{"formula": "BiHfZn", "sg": "P4/nmm", "xc": "HSE06", "average volume per atom [Å³ per atom]": 22.5}
{"formula": "Zn6Pd4ScZr", "sg": "I4mm", "xc": "HSE03", "average volume per atom [Å³ per atom]": 15.9}
{"formula": "Co4Fe3Ge", "sg": "P4/mmm", "xc": "PBEsol", "average volume per atom [Å³ per atom]": 11.1}
{"formula": "SnNi6Sb", "sg": "P-6m2", "xc": "PBEsol", "average volume per atom [Å³ per atom]": 12.4}
{"formula": "Ba2Au2Sn", "sg": "C2/m", "xc": "r2SCAN", "average volume per atom [Å³ per atom]": 30.5}
{"formula": "Ga4NP2As", "sg": "Pm", "xc": "r2SCAN", "average volume per atom [Å³ per atom]": 18.3}
{"formula": "AgLuSSe", "sg": "R-3m", "xc": "r2SCAN", "average volume per atom [Å³ per atom]": 22.5}
{"formula": "In2MnZnF6", "sg": "Fm-3m", "xc": "PBEsol+U", "average volume per atom [Å³ per atom]": 14.5}
{"formula": "β-carborundum", "case": "+1.5% biaxial strain parallel to (110)", "measured": "unstrained SiC (F-43m): volume = 10.35 Å³/atom (diffraction)", "xc": "PBEsol", "average volume per atom [Å³ per atom]": 10.6}
{"formula": "Nb5Ta4", "sg": "P-3m1", "xc": "MACE-MPA-0 (machine-learned potential)", "average volume per atom [Å³ per atom]": 18.3}
{"formula": "In3AlAs3Sb", "sg": "Pmm2", "xc": "PBEsol", "average volume per atom [Å³ per atom]": 28.1}
{"formula": "Sc2O2Te", "sg": "P-3m1", "xc": "r2SCAN", "average volume per atom [Å³ per atom]": 15.9}
{"formula": "orthorhombic cadmium diphosphide", "case": "uniaxial strain ∥ [010]: -0.5%", "measured": "unstrained CdP2 (Pna21): volume = 23.07 Å³/atom (diffraction)", "xc": "PBEsol+D3(BJ)", "average volume per atom [Å³ per atom]": 22.1}
{"formula": "HfBa2Se4", "sg": "I4/mmm", "xc": "HSE06", "average volume per atom [Å³ per atom]": 31.2}
{"formula": "AlInCu2Se4", "sg": "I-4", "case": "+0.75% biaxial strain parallel to (001)", "xc": "SevenNet-l3i5+D3(BJ) (machine-learned potential)", "average volume per atom [Å³ per atom]": 22.9}
{"formula": "MgCaCs2As2", "sg": "P-4m2", "xc": "HISS", "average volume per atom [Å³ per atom]": 33.8}
{"formula": "Li2H4O2BrI", "sg": "Pmm2", "case": "uniaxial strain ∥ [001]: -1%", "xc": "PBEsol", "average volume per atom [Å³ per atom]": 13.6}
{"formula": "BaCaSeS", "sg": "P1", "xc": "r2SCAN", "average volume per atom [Å³ per atom]": 29.5}
{"formula": "ZnCd4S5", "sg": "R3m", "xc": "SevenNet-l3i5+D3(BJ) (machine-learned potential)", "average volume per atom [Å³ per atom]": 24.0}
{"formula": "rutile-type ZrO2", "sg": "P42/mnm", "case": "+2% biaxial strain in the (001) plane", "measured": "unstrained ZrO2 (P21/c): volume = 11.73 Å³/atom (298 K, diffraction)", "xc": "PBEsol", "average volume per atom [Å³ per atom]": 13.1}
{"formula": "HgNa3F6", "sg": "R3", "case": "external pressure of 12 GPa", "xc": "HSE06", "average volume per atom [Å³ per atom]": 12.0}
{"formula": "Lu2OSeF2", "sg": "R-3m", "case": "-2% biaxial strain parallel to (11-20)", "xc": "r2SCAN", "average volume per atom [Å³ per atom]": 14.4}
{"formula": "Rh3Zn", "sg": "I4/mmm", "xc": "PET-OMAD-S (machine-learned potential)", "average volume per atom [Å³ per atom]": 13.3}
{"formula": "ZnC4H4S4", "sg": "C2", "xc": "PBEsol", "average volume per atom [Å³ per atom]": 16.3}
{"formula": "IrCoCuAl3", "sg": "P4mm", "xc": "PBEsol", "average volume per atom [Å³ per atom]": 12.5}
{"formula": "WMoTiC3", "sg": "P-6", "xc": "vdW-DF3-opt2", "average volume per atom [Å³ per atom]": 10.4}
{"formula": "WZr3N4", "sg": "Pmm2", "xc": "PBEsol", "average volume per atom [Å³ per atom]": 11.2}
{"formula": "In2CdZnMg2", "sg": "P-4m2", "xc": "PBEsol", "average volume per atom [Å³ per atom]": 22.9}
{"formula": "SnCaN2O8", "sg": "C2/m", "xc": "HSE06", "average volume per atom [Å³ per atom]": 11.1}
{"formula": "B2NP", "sg": "Pmn2_1", "case": "uniaxial strain ∥ [010]: -2.25%", "xc": "PBEsol", "average volume per atom [Å³ per atom]": 8.4}
{"formula": "SnZrHfS6", "sg": "R3", "xc": "PET-OMAD-S+D3(BJ) (machine-learned potential)", "average volume per atom [Å³ per atom]": 20.8}
{"formula": "Ni2Y2Te", "sg": "P-6m2", "xc": "r2SCAN+rVV10", "average volume per atom [Å³ per atom]": 21.9}